{"compound": "β-PbO2", "space_group": "P4_2/mnm", "method": "rev-vdW-DF2", "a-axis lattice constant [Å]": 5.034, "lattice parameter c [Å]": 3.448, "lab value": "a = 4.94, c = 3.36 Å (rutile type)"}
{"compound": "Pb3Bi2S6", "space_group": "Cmcm", "method": "r2SCAN meta-GGA", "a-axis lattice constant [Å]": 4.111, "b [Å]": 13.511, "lattice parameter c [Å]": 20.828, "lab value": "a = 4.09, b = 13.58, c = 20.51 Å (diffraction, on the paper's own axes)"}
{"compound": "GdAgGe", "space_group": "P-62m", "method": "AM05", "a-axis lattice constant [Å]": 7.089, "lattice parameter c [Å]": 4.212, "lab value": "a = 7.165, c = 4.234 Å (diffraction)"}
{"compound": "MoPt2-type VPt2", "method": "optB86b-vdW", "a-axis lattice constant [Å]": 2.729, "b [Å]": 3.796, "lattice parameter c [Å]": 8.370, "lab value": "a = 2.73, b = 3.8, c = 8.323 Å (diffraction, on the paper's own axes)"}
{"compound": "C15 LuRh2", "method": "r2SCAN meta-GGA", "a-axis lattice constant [Å]": 7.429, "lab value": "a = 7.404 Å (C15)"}
{"compound": "hexagonal Sc3In", "space_group": "P63/mmc", "method": "SCAN", "a-axis lattice constant [Å]": 6.370, "lattice parameter c [Å]": 5.212, "lab value": "a = 6.421 Å (Ni3Sn type)"}
{"compound": "ZrO2", "space_group": "P4_2/nmc", "method": "PBE+D3", "a-axis lattice constant [Å]": 3.601, "lattice parameter c [Å]": 5.223, "lab value": "a = 3.596, c = 5.177 Å (diffraction)"}
{"compound": "rock-salt LaP", "space_group": "Fm-3m", "method": "HSEsol", "a-axis lattice constant [Å]": 6.010, "lab value": "a = 6.01 Å (rock-salt)"}
{"compound": "Hg3AsS4Br", "space_group": "P6_3mc", "method": "revTPSS", "a-axis lattice constant [Å]": 7.487, "lattice parameter c [Å]": 9.603, "lab value": "a = 7.437, c = 9.347 Å (single crystal, 293 K, single-crystal X-ray diffraction)"}
{"compound": "zinc-blende CuCl", "space_group": "F-43m", "method": "optB88-vdW", "a-axis lattice constant [Å]": 5.408, "lab value": "a = 5.416 Å (sphalerite, 298 K)"}
{"compound": "vacancy-ordered double perovskite Cs2TeBr6", "method": "DFT (PBEsol)", "a-axis lattice constant [Å]": 10.882, "lab value": "a = 10.919 Å (cubic)"}
{"compound": "FeB-type LaSi", "space_group": "Pnma", "method": "r2SCAN+D4", "a-axis lattice constant [Å]": 8.440, "b [Å]": 4.013, "lattice parameter c [Å]": 6.060, "lab value": "a = 8.38, b = 3.99, c = 6.02 Å (diffraction, on the paper's own axes)"}